Simulation summary

- chalcopyrite CuInS2 [I-42d], temperature: 300: self-consistent phonons (a learned potential corrected by r2SCAN, on DFT's structure as the potential relaxed it when warm) minimum static SCPH frequency in the supercell at room temperature with a machine-learned potential corrected to r2SCAN 34 cm⁻¹, static ω of the softest cell-doubling phonon (T = 300 K, SCPH, r²SCAN-corrected ML potential) 50 cm⁻¹, static ω(Γ) of the lowest optical branch at room temperature (SCPH, ML potential corrected to r2SCAN) 67 cm⁻¹, SCPH static frequency of the lowest Γ-point optical mode (if polar) at room temperature with an r2SCAN-corrected MLIP 67 cm⁻¹, anharmonicity score σ^A at room temperature from SCPH using an r2SCAN-corrected MLIP 0.28, SCPH atomic volume at room temperature using an r2SCAN-corrected potential 21.42 A^3/atom; vs lab value: volume 21.22 Å³/atom (diffraction)
- antiperovskite Ca3PbO, temperature: 300: self-consistent phonons (a learned potential corrected by r2SCAN, on DFT's structure as the potential relaxed it when warm) minimum static SCPH frequency in the supercell at room temperature with a machine-learned potential corrected to r2SCAN 48 cm⁻¹, static ω of the softest cell-doubling phonon (T = 300 K, SCPH, r²SCAN-corrected ML potential) 66 cm⁻¹, static ω(Γ) of the lowest optical branch at room temperature (SCPH, ML potential corrected to r2SCAN) 106 cm⁻¹, SCPH static frequency of the lowest Γ-point optical mode (if polar) at room temperature with an r2SCAN-corrected MLIP 106 cm⁻¹, anharmonicity score σ^A at room temperature from SCPH using an r2SCAN-corrected MLIP 0.20, SCPH atomic volume at room temperature using an r2SCAN-corrected potential 22.99 A^3/atom; vs lab value: volume 22.77 Å³/atom (diffraction)
- cubic perovskite CsCdBr3 [Pm-3m], temperature: 300: self-consistent phonons (a learned potential corrected by r2SCAN, on DFT's structure as the potential relaxed it when warm) minimum static SCPH frequency in the supercell at room temperature with a machine-learned potential corrected to r2SCAN 20 cm⁻¹, static ω of the softest cell-doubling phonon (T = 300 K, SCPH, r²SCAN-corrected ML potential) 20 cm⁻¹, static ω(Γ) of the lowest optical branch at room temperature (SCPH, ML potential corrected to r2SCAN) 42 cm⁻¹, SCPH static frequency of the lowest Γ-point optical mode (if polar) at room temperature with an r2SCAN-corrected MLIP 42 cm⁻¹, σ^A(300 K) from SCPH with the geometry optimized by an r²SCAN-corrected ML potential 0.44, vibrational free energy F_vib at room temperature (SCPH, r²SCAN-corrected ML potential) -88.0 meV/atom
- rhombohedral Ca3SnO [#166], temperature: 300: self-consistent phonons (a learned potential corrected by r2SCAN, on DFT's structure as the potential relaxed it when warm) minimum static SCPH frequency in the supercell at room temperature with a machine-learned potential corrected to r2SCAN 45 cm⁻¹, static ω of the softest cell-doubling phonon (T = 300 K, SCPH, r²SCAN-corrected ML potential) 45 cm⁻¹, static ω(Γ) of the lowest optical branch at room temperature (SCPH, ML potential corrected to r2SCAN) 71 cm⁻¹, SCPH static frequency of the lowest Γ-point optical mode (if polar) at room temperature with an r2SCAN-corrected MLIP 71 cm⁻¹, anharmonicity score σ^A at room temperature from SCPH using an r2SCAN-corrected MLIP 0.21, SCPH atomic volume at room temperature using an r2SCAN-corrected potential 23.17 A^3/atom; vs lab value: Ca3SnO (Pm-3m): volume 22.59 Å³/atom (diffraction)